Calculated properties

monoclinic SnGeSi2O8 (C2, monoclinic), under uniaxial strain of +1.6% in the [100] direction | DFT-r2SCAN | volume 15.3 Å³ per atom
hexagonal Sn (P6_3/mmc, hexagonal) | GFN1-xTB (tight binding) | volume 34.5 Å³ per atom [measured: Sn (I41/amd): volume = 27.06 Å³/atom (298 K, diffraction)]
cubic TlMnF3 (Pm-3m, cubic) | DFT-r2SCAN (remark: not the ground state) | Poisson's ratio (Hill average) 0.333 | longitudinal speed of sound in a polycrystal 4.121 km/s | transverse speed of sound in a polycrystal 2.063 km/s | elastic Debye temperature 278.3 K
Co2Si-type Ni2Ge, -2.25% (001) biaxial strain | DFT (LDA) | density of states within about 0.4 eV of the Fermi level 0.502 states/eV per atom
monoclinic Ti2MnNb6O21 (Cm, monoclinic) | PBE+U | volume 13.8 Å³ per atom
BaCaTi2O6 (Fm-3m) | r²SCAN+SOC (remark: doubtful: the result may have an error that comes from the set-up or the analysis) | mean electron mass 0.63 electron masses
BN, sheet, +0.8% biaxial strain in its plane | GFN1-xTB (tight binding) | energy relative to the unstrained cell 3.887 meV/atom | mean in-plane stress, positive in tension 2.813 N/m
tetragonal ZrTi3O8 (P-4m2, tetragonal), +2.4% (001) biaxial strain | PET-MAD-S 1.6+D3(BJ) (machine-learned potential) | energy relative to the unstrained cell 11.95 meV/atom | mean in-plane stress, positive in tension 6.679 GPa
rhombohedral Ca2AlNbS6 (R3, rhombohedral) | PET-OMat-S (machine-learned potential) (remark: without LO-TO splitting) | top optical phonon 364 cm⁻¹
trigonal PbSiC2 (P3m1, trigonal), ordered P3m1 structure with 25% unlike-atom pairs | DFT-PBEsol (remark: doubtful: it includes the strain energy of another functional's geometry) | energy relative to the P63mc order 31.85 meV/atom
orthorhombic CoCu2Al (Immm, orthorhombic), +1.5% (001) biaxial strain | DFT-PBEsol | density of states within about 0.2 eV of the Fermi level 0.690 states/eV per atom | mean Fermi velocity 3.381 10⁵ m/s | energy relative to the unstrained cell 5.542 meV/atom | mean in-plane stress, positive in tension 5.137 GPa
orthorhombic Ag11CuSn4 (Fmm2, orthorhombic), -1.5% (010) biaxial strain | DFT-PBE | density of states within about 0.4 eV of the Fermi level 0.260 states/eV per atom | energy relative to the unstrained cell 2.613 meV/atom | mean in-plane stress, positive in tension -1.421 GPa
Y2ScAlO6 (P-6m2), +1% biaxial strain in the (0001) plane | DFT-PBEsol | energy relative to the unstrained cell 1.996 meV/atom | mean in-plane stress, positive in tension 2.499 GPa
orthorhombic Ge3HfSn2S9 (Cmmm, orthorhombic) | DFT-PBEsol (remark: doubtful) | density of states within about 0.4 eV of the Fermi level 0.360 states/eV per atom
orthorhombic FeCoPtNi (Pmmm, orthorhombic), P = 4.5 GPa | DFT-PBE | lattice constant a 3.612 Å | lattice constant b 3.629 Å | lattice constant c 3.716 Å | density 12.57 g/cm³ | mean distance to the nearest neighbour 2.560 Å | shortest distance from Co to its first shell of neighbours 2.560 Å
hexagonal CsNiCl3 (P6_3/mmc, hexagonal), under uniaxial strain of +2.4% in the [0001] direction | DFT-r2SCAN | mean transverse strain -0.383 %